Computed values

Task: estimate the SevenNet-l3i5 (machine-learned potential) result for Zr6FeIn2 (P-62m).
Answer: lowest optical phonon at the zone centre (negative if imaginary) 57.73 cm⁻¹

Task: estimate the r2SCAN+D3(BJ) result for InBiS3 (Cmc21).
Answer: calculated smallest direct gap 2.018 eV
Experimentally, InBiS3 (Pnma) has a band gap of 1.3 eV (film, 500 nm, optical absorption).

Q: What does hybrid DFT (HSE06) give for HgSrBaP2 (Cmc2_1)?
A: The density is 5.696 g/cm³, the mean distance to the nearest neighbour is 2.847 Å, the lattice constant a is 4.410 Å, the lattice constant b is 17.17 Å, the lattice constant c is 7.508 Å and the mean distance from the Hg site to its 4 nearest neighbours is 2.723 Å.

Task: estimate the MACE-MPA-0 (machine-learned potential) result for ordered PbGe0.25Sn0.75 (Amm2) (remark: without LO-TO splitting).
Answer: highest zone-center phonon 182 cm-1

Q: What does DFT-PBEsol give for HgZn2O3 (R-3m)?
A: The formation energy is -1.0 eV/atom.

Q: What does PET-OMat-S (machine-learned potential) give for TlRb2CsCl4 (P2/m)?
A: The bulk modulus is 14 GPa.

Q: What does hybrid DFT (HSE06) give for SnIn2MgAs4 (I-42m) (P = 1 GPa)?
A: The calculated smallest direct gap is 0.941 eV.

Task: estimate the rVV10 result for Sn2TiS6 (C2/m).
Answer: formation energy -0.8 eV/atom

Q: What does hybrid DFT (HSE06) give for GaPTe3Se (P1)?
A: The calculated band gap is 1.1 eV.

Task: estimate the vdW-DF-cx result for InPt5 (P-62m) ((0001) biaxial strain, ε = -1.6%).
Answer: volume 16 Å³/atom

Task: estimate the DFT-PBEsol result for Nb2O5 (C2/m) (+3% uniaxial strain along [001], other dimensions held) (remark: without LO-TO splitting).
Answer: highest zone-center phonon 934 cm-1
When unstrained Nb2O5 (N, C2/m) is measured, the highest zone-centre phonon is 995 cm⁻¹ (298 K).

Task: estimate the DFT (r2SCAN) result for MgAgCa2 (Amm2).
Answer: transverse speed of sound in a polycrystal 1.958 km/s and elastic Debye temperature 210.8 K